Computed values

Crystal	Space group	Method	Result	measured
alpha-V₂O₅	No. 59	HSEsol	volume 13 Å³/atom	volume 12.65 Å³/atom (diffraction)
BaSm2Ti4O12	Pm	B3LYP	lattice constant a 12.249 Å; lattice constant b 7.657 Å; lattice constant c 22.997 Å; cell angle β 90.55 degrees	-
BaCuSeF	No. 129	r²SCAN0	calculated least direct gap 3.52 eV	band gap 3.0 eV (P4/nmm, 298 K, bulk, undoped)
hexagonal Ni₂P	-	rVV10	magnetic moment 0.0 μB/atom	-
β-Cs₂SO₄	-	GGA-PBEsol	volume 20 Å³/atom	volume 20.00 Å³/atom (diffraction)
kieserite-type FeSO₄·H₂O	-	DFT-LDA	bulk modulus 66 GPa	bulk modulus 45 GPa (high-pressure diffraction)
Ba₂GaSe₄	No. 14	r²SCAN0	volume 31 Å³/atom	-
H-phase Ti₂CS	-	BEEF-vdW	longitudinal speed of sound 8.73 km/s; transverse speed of sound 5.35 km/s; Debye temperature 755 K	longitudinal speed of sound 8180 m/s (polycrystal), transverse speed of sound 5.2 km/s (hexagonal 211 MAX phase, ceramic, 300 K, ultrasonic echo-pulse), Debye temperature 611 K (211 MAX phase, calorimetric)